Simulation summary

formula & symmetry & system & theory & result & experimental value \\
\hline
HfWTa2Si4 & Pm, No. 6 & - & BLYP & electronic DOS in a window of about ±0.2 eV centered on the Fermi energy 0.490 states/eV per atom & - \\
WAs & I41md, No. 109 & on the lattice of TaAs & LDA & electronic DOS in a window of about ±0.2 eV centered on the Fermi energy 0.717 states/eV per atom; average Fermi velocity 3.661 10⁵ m/s & - \\
WVS4 & P-6m2, No. 187 & -1.5% biaxial strain in the (10-10) plane & PBE+D3(BJ) & electronic DOS in a window of about ±0.2 eV centered on the Fermi energy 0.342 states/eV per atom; spin polarization near EF -33.48 %; maximum local spin moment 0.549 μ_B; total energy per atom referenced to zero strain 3.645 meV atom⁻¹; avg. in-plane stress (+ = tension) -2.395 GPa & - \\
WMoSi4 & C2/m & +1.5% uniaxial strain along [001] & LDA & electronic DOS in a window of about ±0.2 eV centered on the Fermi energy 0.089 states/eV per atom & - \\
InCoF4 & P-43m, No. 215 & on the lattice of InTiF4 & PBE & electronic DOS in a window of about ±0.2 eV centered on the Fermi energy 0.945 states/eV per atom; spin polarization near EF -97.38 %; maximum local spin moment 2.982 μ_B & - \\
ZrTi2NiSi4 & Pm, No. 6 & +1.5% shear strain between [100] and [010] & PBE & electronic DOS in a window of about ±0.2 eV centered on the Fermi energy 0.575 states/eV per atom; total energy per atom referenced to zero strain 0.706 meV atom⁻¹; shear stress 1.036 GPa & - \\
NiFe & P-6m2, No. 187 & +3% shear strain between [1-100] and [0001] & PBEsol & electronic DOS in a window of about ±0.2 eV centered on the Fermi energy 0.925 states/eV per atom; average Fermi velocity 3.192 10⁵ m/s; spin polarization near EF -41.10 %; maximum local spin moment 2.367 μ_B; total energy per atom referenced to zero strain 2.337 meV atom⁻¹; shear stress 2.321 GPa & unstrained NiFe (alloy, Fm-3m): ordered moment = 2.6 μB (for Fe, neutron diffuse scattering) \\
InTl3C3 & P-6m2, No. 187 & - & PBEsol & electronic DOS in a window of about ±0.2 eV centered on the Fermi energy 0.196 states/eV per atom & - \\
RuNiGe4 & R-3m, No. 166 & - & r2SCAN+rVV10 & electronic DOS in a window of about ±0.2 eV centered on the Fermi energy 0.427 states/eV per atom & - \\
ZrRu2N3 & I4/mmm, No. 139 & - & PBE & electronic DOS in a window of about ±0.2 eV centered on the Fermi energy 0.519 states/eV per atom; spin polarization near EF -7.95 %; maximum local spin moment 0.424 μ_B & - \\
ZrMoC2 & R-3m & -2.4% uniaxial strain along [0001] & LAK & electronic DOS in a window of about ±0.2 eV centered on the Fermi energy 0.313 states/eV per atom; average Fermi velocity 5.193 10⁵ m/s & - \\
1T-PtSe2 & P-3m1, No. 164 & at 2 GPa & PBE+D3(BJ) & electronic DOS in a window of about ±0.2 eV centered on the Fermi energy 0.241 states/eV per atom & - \\